orthorhombic Mg2HgS3 (Fdd2) | r²SCANh | volume: 23.6 Å³ per atom
TiPd5Si (P4/mmm) | GGA-PBEsol | volume: 14.7 Å³ per atom
trigonal BaCa2MgSi2O8 (P-3) | r²SCAN | volume: 12.4 Å³ per atom; vs measured: volume = 12.38 Å³/atom (diffraction)
beta-cadmium indium selenide (I-4), non-spin-polarized | r²SCAN+rVV10 | volume: 28.6 Å³ per atom
hexagonal Li2CaAu3 (P63/mmc) | r²SCAN | volume: 18.7 Å³ per atom
tetragonal Zn11Pb (I41/amd) | r²SCAN | volume: 16.0 Å³ per atom
trigonal Mn4FeSi3 (P-31m) | r²SCAN | volume: 12.4 Å³ per atom
rhombohedral HfTi7V16O56 (R-3) | r²SCAN | volume: 15.5 Å³ per atom
ZnScMo3O8 (Cc) | r²SCAN+U | volume: 12.1 Å³ per atom
rhombohedral ZrNb7 (R-3m) | r²SCAN | volume: 18.6 Å³ per atom
rhombohedral AgMo6Se8 (R-3) | r²SCAN | volume: 21.0 Å³ per atom
Co2ZnSi (P4/mmm) | r²SCAN | volume: 10.9 Å³ per atom
Ag8In (I4/mmm) | r²SCAN | volume: 17.8 Å³ per atom
breyite (CaSiO3) (P-1) | r²SCAN+rVV10 | volume: 12.3 Å³ per atom; vs measured: volume = 13.23 Å³/atom (diffraction)
hexagonal Y2Ni12Ge7 (P-6), non-spin-polarized | r²SCAN+rVV10 | volume: 13.3 Å³ per atom
monoclinic LuWN3 (C2/c) | r²SCAN | volume: 14.9 Å³ per atom
orthorhombic CaHgCd2 (Cmcm) | r²SCAN | volume: 24.4 Å³ per atom
orthorhombic CdTiO3 (cadmium titanate) (Pna21) | r²SCAN | volume: 11.0 Å³ per atom; vs measured: volume = 11.03 Å³/atom (diffraction)
Pr5Si3 (I4/mcm) | r²SCAN | volume: 27.4 Å³ per atom
orthorhombic Co3Pd5 (Cmmm) | r²SCAN+rVV10 | volume: 13.5 Å³ per atom
MgHg12Cd11O24 (C2/m) | r²SCANh | volume: 15.9 Å³ per atom
tetragonal CaRh4Ge6 (I-42m) | GGA-PBEsol | volume: 17.3 Å³ per atom
monoclinic Mn2Te3O8 (C2/c) | r²SCAN+rVV10 | volume: 15.3 Å³ per atom; vs measured: volume = 15.67 Å³/atom (diffraction)
orthorhombic Ba4Ag4Si2Te9 (Pbam) | r²SCAN | volume: 32.5 Å³ per atom